First-principles data

monoclinic CuC4N2H4Cl2 (space group C2/m), external pressure of 1.5 GPa | r2SCANh | largest spin moment on one atom: 0.659 μB
triclinic CuHg2GaSe3S (space group P1) | vdW-DF-cx | energy of formation: -0.38 eV/atom
MnFe (space group Pmmn) | GGA-PBEsol | density of states within about 0.4 eV of the Fermi level: 1.205 states/eV per atom
rhombohedral SbOF (space group R-3m) | N12 | volume: 15.4 Å³/atom; vs experiment: SbOF (Pnma): volume = 16.62 Å³/atom (diffraction)
orthorhombic Ni2PdS4 (space group Cmmm), external pressure of 12 GPa | r²SCAN | lattice constant a: 6.390 Å | lattice constant b: 9.210 Å | lattice constant c: 3.340 Å | density: 5.947 g/cm³ | mean distance to the nearest neighbour: 2.311 Å | shortest distance from S to its first shell of neighbours: 2.303 Å
orthorhombic SbNS2Cl6 (space group Immm) | r2SCAN+D3(BJ) | volume: 25.5 Å³/atom; vs experiment: volume = 26.22 Å³/atom (diffraction)
ilmenite-type CuVO3 (space group R-3) | MACE-MPA-0 (machine-learned potential) | volume: 10.5 Å³/atom
HfZrS4 (space group C2/m) | r2SCAN+D3(BJ) | volume: 22.9 Å³/atom